Formula	Symmetry	Theory	Result	expt.
Zn₂CuPd₈	C2/m, monoclinic	r2SCAN	EFG Vzz (Cu) -0.10 ×10²¹ V/m²; (Vxx − Vyy)/Vzz at the Cu site 0.20; absolute value of the nuclear quadrupole coupling constant of copper 0.506 MHz; highest nuclear quadrupole resonance frequency of copper 0.254 MHz; EFG Vzz (Zn) -1.53 ×10²¹ V/m²; (Vxx − Vyy)/Vzz at the Zn site 0.32	-
KOs2O8	P-1	r2SCAN+rVV10	EFG Vzz (K) -1.98 ×10²¹ V/m²; (Vxx − Vyy)/Vzz at the K site 0.55; absolute value of the nuclear quadrupole coupling constant of potassium 2.89 MHz; highest nuclear quadrupole resonance frequency of potassium 1.52 MHz	-
C₂H₆AlBr₃Te	Pbcm, orthorhombic	r2SCAN+rVV10	EFG Vzz (Al) 0.89 ×10²¹ V/m²; (Vxx − Vyy)/Vzz at the Al site 0.24; absolute value of the nuclear quadrupole coupling constant of aluminum 3.15 MHz; highest nuclear quadrupole resonance frequency of aluminum 0.935 MHz; EFG Vzz (C) 2.86 ×10²¹ V/m²; (Vxx − Vyy)/Vzz at the C site 0.07	-
Mo₂MgO₇	P2₁/c, monoclinic	r2SCAN	EFG Vzz (Mg) -0.175 ×10²¹ V/m²; (Vxx − Vyy)/Vzz at the Mg site 0.41; absolute value of the nuclear quadrupole coupling constant of magnesium 0.842 MHz; highest nuclear quadrupole resonance frequency of magnesium 0.245 MHz	-
SnK₆F₁₂	R-3, rhombohedral	r2SCAN	EFG Vzz (K) -1.83 ×10²¹ V/m²; (Vxx − Vyy)/Vzz at the K site 0.90; absolute value of the nuclear quadrupole coupling constant of potassium 2.67 MHz; highest nuclear quadrupole resonance frequency of potassium 1.50 MHz; EFG Vzz (Sn) 3.29 ×10²¹ V/m²; (Vxx − Vyy)/Vzz at the Sn site 0.00	-
Co₃K₂F₈	C2/m, monoclinic	r2SCAN+U	EFG Vzz (K) -2.27 ×10²¹ V/m²; (Vxx − Vyy)/Vzz at the K site 0.52; absolute value of the nuclear quadrupole coupling constant of potassium 3.31 MHz; highest nuclear quadrupole resonance frequency of potassium 1.73 MHz	-
Pt₂FeMn	P4/mmm, tetragonal	r2SCAN	EFG Vzz (Mn) -1.90 ×10²¹ V/m²; (Vxx − Vyy)/Vzz at the Mn site 0.00; absolute value of the nuclear quadrupole coupling constant of manganese 15.2 MHz; highest nuclear quadrupole resonance frequency of manganese 4.55 MHz; EFG Vzz (Fe) 6.63 ×10²¹ V/m²; (Vxx − Vyy)/Vzz at the Fe site 0.00	-
MgCe₂Rb₂Se₆	C2/m, monoclinic	r2SCAN+rVV10	EFG Vzz (Rb) -4.92 ×10²¹ V/m²; (Vxx − Vyy)/Vzz at the Rb site 0.02; absolute value of the nuclear quadrupole coupling constant of rubidium 15.9 MHz; highest nuclear quadrupole resonance frequency of rubidium 7.94 MHz; EFG Vzz (Ce) 6.04 ×10²¹ V/m²; (Vxx − Vyy)/Vzz at the Ce site 0.03	-
Cd₂Na₂TeO₆	C2/m, monoclinic	r2SCAN	EFG Vzz (Na) -0.89 ×10²¹ V/m²; (Vxx − Vyy)/Vzz at the Na site 0.46; absolute value of the nuclear quadrupole coupling constant of sodium 2.24 MHz; highest nuclear quadrupole resonance frequency of sodium 1.16 MHz; EFG Vzz (Cd) 8.91 ×10²¹ V/m²; (Vxx − Vyy)/Vzz at the Cd site 0.17	-
Al₂In₂Ba	I4/mmm, tetragonal	r2SCAN	EFG Vzz (Ba) 3.31 ×10²¹ V/m²; (Vxx − Vyy)/Vzz at the Ba site 0.00; absolute value of the nuclear quadrupole coupling constant of barium 18.9 MHz; highest nuclear quadrupole resonance frequency of barium 9.43 MHz; EFG Vzz (In) -11.2 ×10²¹ V/m²; (Vxx − Vyy)/Vzz at the In site 0.00	-
Ti	Fmmm, orthorhombic	r2SCAN	EFG Vzz (Ti) -2.99 ×10²¹ V/m²; (Vxx − Vyy)/Vzz at the Ti site 0.61; absolute value of the nuclear quadrupole coupling constant of titanium 17.8 MHz; highest nuclear quadrupole resonance frequency of titanium 3.67 MHz	Ti (P63/mmc): quadrupole coupling 9.25 MHz (for Ti, for ⁴⁹Ti, at room temperature, by nuclear magnetic resonance, on a powder)
In₂Sr₃As₄	Pnnm, orthorhombic	r2SCAN+rVV10	EFG Vzz (In) -3.93 ×10²¹ V/m²; (Vxx − Vyy)/Vzz at the In site 0.62; absolute value of the nuclear quadrupole coupling constant of indium 73.4 MHz; highest nuclear quadrupole resonance frequency of indium 11.8 MHz	-
UScBa₃S₆	R-3c, rhombohedral	r2SCAN+rVV10	EFG Vzz (Ba) 5.26 ×10²¹ V/m²; (Vxx − Vyy)/Vzz at the Ba site 0.09; absolute value of the nuclear quadrupole coupling constant of barium 30.0 MHz; highest nuclear quadrupole resonance frequency of barium 15.0 MHz; EFG Vzz (Sc) -1.72 ×10²¹ V/m²; (Vxx − Vyy)/Vzz at the Sc site 0.11	-
AgMg₅	P4/mmm, tetragonal	r2SCAN	EFG Vzz (Ag) 1.69 ×10²¹ V/m²; (Vxx − Vyy)/Vzz at the Ag site 0.00	-
K3Ce2AcS6	C2/m	r2SCAN+rVV10	EFG Vzz (Ac) 17.1 ×10²¹ V/m²; (Vxx − Vyy)/Vzz at the Ac site 0.03	-
Sr₂CaB₂O₆	R-3m, rhombohedral	r2SCAN	EFG Vzz (O) -4.76 ×10²¹ V/m²; (Vxx − Vyy)/Vzz at the O site 0.82; absolute value of the nuclear quadrupole coupling constant of oxygen 2.94 MHz; highest nuclear quadrupole resonance frequency of oxygen 0.802 MHz	-
SnPdRhMn	I-4m2, tetragonal	r2SCAN	EFG Vzz (Mn) 0.43 ×10²¹ V/m²; (Vxx − Vyy)/Vzz at the Mn site 0.00; absolute value of the nuclear quadrupole coupling constant of manganese 3.43 MHz; highest nuclear quadrupole resonance frequency of manganese 1.03 MHz; EFG Vzz (Rh) -0.36 ×10²¹ V/m²; (Vxx − Vyy)/Vzz at the Rh site 0.47	-
SrN₂H₆Br₂	C2/m, monoclinic	r2SCAN+rVV10	EFG Vzz (Sr) -7.90 ×10²¹ V/m²; (Vxx − Vyy)/Vzz at the Sr site 0.32; absolute value of the nuclear quadrupole coupling constant of strontium 58.3 MHz; highest nuclear quadrupole resonance frequency of strontium 9.63 MHz; EFG Vzz (N) -7.16 ×10²¹ V/m²; (Vxx − Vyy)/Vzz at the N site 0.03	-
Ga₃InPd₁₂	P4/mmm, tetragonal	r2SCAN	EFG Vzz (In) 0.97 ×10²¹ V/m²; (Vxx − Vyy)/Vzz at the In site 0.00; absolute value of the nuclear quadrupole coupling constant of indium 18.0 MHz; highest nuclear quadrupole resonance frequency of indium 3.01 MHz	-
Na₃NpO₆	P2₁/c, monoclinic	r2SCAN	EFG Vzz (Np) 66.1 ×10²¹ V/m²; (Vxx − Vyy)/Vzz at the Np site 0.98	-
Ba3InSe4Cl	I4/mcm	r2SCAN+rVV10	EFG Vzz (Cl) -1.20 ×10²¹ V/m²; (Vxx − Vyy)/Vzz at the Cl site 0.00; absolute value of the nuclear quadrupole coupling constant of chlorine 2.37 MHz; highest nuclear quadrupole resonance frequency of chlorine 1.18 MHz	-
AuCu₂F₈	P-1, triclinic	r2SCAN+U+rVV10	EFG Vzz (Cu) -13.1 ×10²¹ V/m²; (Vxx − Vyy)/Vzz at the Cu site 0.56; absolute value of the nuclear quadrupole coupling constant of copper 69.9 MHz; highest nuclear quadrupole resonance frequency of copper 36.8 MHz	-
CeLaRb₂Se₄	P2/m, monoclinic	r2SCAN+rVV10	EFG Vzz (La) 4.54 ×10²¹ V/m²; (Vxx − Vyy)/Vzz at the La site 0.08; absolute value of the nuclear quadrupole coupling constant of lanthanum 22.6 MHz; highest nuclear quadrupole resonance frequency of lanthanum 4.84 MHz	-
LiTl2Np3O12	R-3m	r2SCAN	EFG Vzz (Np) 122 ×10²¹ V/m²; (Vxx − Vyy)/Vzz at the Np site 0.30	-